Computed values

| crystal | symmetry | case | method | remark | result | expt. |
|---|---|---|---|---|---|---|
| GaY3N | Pm-3m, no. 221 | - | HSE | - | lowest Γ-point phonon frequency excluding acoustic modes (imaginary reported as negative) 109.8 cm-1 | - |
| Cu6MoNb | P4/mmm, no. 123 | - | LDA | - | DOS near E_F (about ±0.2 eV) 0.446 states/eV per atom | - |
| GaW2Ta | P4/mmm, no. 123 | - | PET-OMAD-S (machine-learned potential) | - | bulk modulus B_0 227 GPa | - |
| Ca2SbN3 | C2/c, no. 15 | - | HSEsol+SOC | - | V/N 15.5 Å³/atom | - |
| Ag4Al3 | Immm | - | GGA-PBEsol | - | V/N 16.1 Å³/atom | - |
| Al3Ga5P5As3 | P3m1, no. 156 | lattice parameters set to In5Al3P5As3 values | LDA | - | computed lowest direct bandgap 0.304 eV | - |
| MgCa3O4 | Cmmm, no. 65 | - | r²SCAN | - | average electronic part of the relative permittivity 3.478; zero-frequency electronic refractive index (directional average) 1.865 | - |
| In3GaP2As2 | Amm2 | +3.38% shear strain between [100] and [010] | PET-MAD-S 1.6 (machine-learned potential) | - | energy difference ΔE with respect to the unstrained lattice 1.898 meV per atom; shear stress component 0.690 GPa | - |
| N2S3O2 | C2/c, no. 15 | - | HSE12 | - | computed lowest direct bandgap 2.488 eV | - |
| ScSr2SbO6 | R-3, no. 148 | - | r²SCAN+D3(BJ)-ATM | without LO-TO splitting | highest Γ-point phonon frequency 793 cm-1 | - |
| TiO2-II | Pbcn, no. 60 | under uniaxial strain of +1.2% in the [010] direction | SevenNet-0 (machine-learned potential) | - | energy difference ΔE with respect to the unstrained lattice 0.720 meV per atom; uniaxial stress (+ tensile, − compressive) 1.841 GPa | - |
| SnZrTe | P4/nmm, no. 129 | - | GGA-PBEsol | - | heat of formation -0.77 eV/atom | - |
| YLu3O8 | Cm | - | r²SCAN | - | V/N 12.3 Å³/atom | - |
| Bi3Cd2Mg2Li4Sb | Fmm2, no. 42 | - | GGA-PBEsol | - | V/N 25.4 Å³/atom | - |
| RbIO3 | R3m, no. 160 | - | LDA | - | lowest Γ-point phonon frequency excluding acoustic modes (imaginary reported as negative) 96.89 cm-1 | - |
| Ag2Y2Sr3O5Se2 | I4/mmm, no. 139 | - | GGA-PBEsol | - | C13 51.93 GPa; C33 110.2 GPa; C44 29.03 GPa; ν_H 0.339; longitudinal sound velocity v_l (polycrystalline) 4.604 km s⁻¹; aggregate shear-wave velocity V_S 2.274 km s⁻¹ | - |
| SnPb2SiO8 | C2/m | - | r²SCAN | - | harmonic average of the effective mass of holes over crystal directions 2.450 m0 | - |
| TiW2S5Te | Cm, no. 8 | - | r²SCAN+D3(BJ) | - | heat of formation -0.96 eV/atom | - |
| scheelite-type ScVO4 | I41/a | - | r²SCAN | - | computed lowest direct bandgap 2.728 eV | ScVO4 (I41/amd): optical gap 3.49 eV (77 K, lowest band of the luminescence excitation spectrum) |
| InGa2BSb4 | Pm | +3% biaxial strain in the (001) plane | r²SCAN | - | energy difference ΔE with respect to the unstrained lattice 17.10 meV per atom; average in-plane normal stress (+ tensile, − compressive) 3.161 GPa | - |
| hcp Fe | P63/mmc | +2.25% shear strain between [0001] and [1-100] | vdW-DF2 | - | lowest Γ-point phonon frequency excluding acoustic modes (imaginary reported as negative) 214.5 cm-1 | - |
| Sn7Si | R3m | - | HSE | - | V/N 33.1 Å³/atom | - |
| Zr3Mg | P-6m2, no. 187 | - | MS-PBEl | - | V/N 23.3 Å³/atom | - |
| CrMoPt8 | P4/m | - | r²SCAN+SOC | - | DOS near E_F (about ±0.2 eV) 0.999 states/eV per atom; maximum site-projected spin moment 3.147 μ_B; maximum absolute m_orb over all atomic sites 0.082 μ_B | - |
| BiCdSbF8 | Cm, no. 8 | - | HSE06+D3(BJ) | - | computed lowest direct bandgap 5.855 eV; harmonic average of the effective mass of holes over crystal directions 2.067 m0; Voigt–Reuss–Hill shear modulus 17.81 GPa; modulus of elasticity (Hill average) 46.31 GPa; ν_H 0.300 | - |
| Cd4Mg2S3Se3 | P3m1, no. 156 | (0001)-plane biaxial strain: +1% | PBEsol+D3(BJ) | - | computed band gap 1.01 eV | - |
| Ge3CO8 | C2, no. 5 | - | MS-PBEl | doubtful: it includes the strain energy of another functional's geometry | heat of formation -1.38 eV/atom | - |
| ordered AlAs0.2Sb0.8 | Imm2, no. 44 | at 2 gigapascals | HLE16 | - | computed band gap 1.45 eV | - |
| Ti4LiCu | Cmmm | on the lattice of Zr4LiCu | GGA-PBEsol | - | DOS near E_F (about ±0.2 eV) 0.906 states/eV per atom | - |
| Cu8Ru | I4/mmm, no. 139 | - | OFR2 | - | DOS near E_F (about ±0.2 eV) 0.685 states/eV per atom | - |
| Ga3InP3Sb | Pm, no. 6 | [010]–[100] shear strain: +4.5% | HSE | without LO-TO splitting | highest Γ-point phonon frequency 350 cm-1 | - |
| Ag2CuZn | C2/m | - | GGA-PBEsol | - | bulk modulus B_0 125 GPa | - |